DFT results

crystal & space group & theory & volume [Å³/atom] & lab value \\
\hline
K3La(PO4)2 & P21/m & r2SCAN+rVV10 & 14.3 & - \\
SmScSi & I4/mmm & DFT (r2SCAN) & 23.8 & volume 23.48 Å³/atom (diffraction) \\
BaCdS$_2$ & Pnma & DFT (r2SCAN) & 27.3 & volume 26.38 Å³/atom (diffraction) \\
Ni$_2$Ga$_2$Si & P-3m1 & DFT (r2SCAN) & 13.0 & - \\